Simulation summary

CdMg₃ZnS₂Te₃ [Cm, no. 8] by HSE06 (remark: doubtful: it includes the strain energy of another functional's geometry) => alloy formation enthalpy from the Cm parent compounds CdZn₄S₂Te₃ and CdMg₄S₂Te₃ 32.53 meV atom⁻¹
Y₂NbVO₈ [I4̄, no. 82] by WC (remark: doubtful: it includes the strain energy of another functional's geometry) => alloy formation enthalpy from the I41/a parent compounds YNbO₄ and YVO₄ 7.102 meV atom⁻¹
MnWPt₁₀ [C2/m, no. 12] by vdW-DF-cx (remark: not the ground state; doubtful: it includes the strain energy of another functional's geometry) => enthalpy of formation -0.22 eV atom⁻¹
Ca₄Ir₂Pt₂C₃N [Fmmm, no. 69], in the unit cell of Sr₄Ir₂Pt₂C₃N by PBEsol => theoretical E_g 0.00 eV
ZrTi₂VGe₂ [P4mm, no. 99] by PBEsol => wavenumber of the lowest-lying optical phonon at the Brillouin zone centre (negative if imaginary) 105.4 cm⁻¹, phonon contribution to the basal-plane electrical resistivity at 300 K 37.01 uOhm cm, e-ph resistivity at 300 K (I ∥ c) 95.56 uOhm cm, EPC constant λ 0.459, electron mean free path at 300 K 2.846 nm
K2CuIrH6 [P-3m1], -0.5% biaxial strain in the (0001) plane by PBEsol+SOC => atomic volume 13.5 A^3/atom
Ga₃AlN₄ [P3m1, no. 156], biaxially strained by +2.4% in the (0001) plane, cell otherwise fixed by HSE06 => theoretical E_g 3.30 eV; vs experimental value: Ga3AlN4 (alloy, P63mc): band gap 3.95 eV (film, 106 nm, 300 K, spectroscopic ellipsometry)
SrNiAuZn₂ [Cmcm, no. 63] by LDA (remark: doubtful) => electronic density of states near the Fermi level (within about 0.2 eV) 0.505 states/eV per atom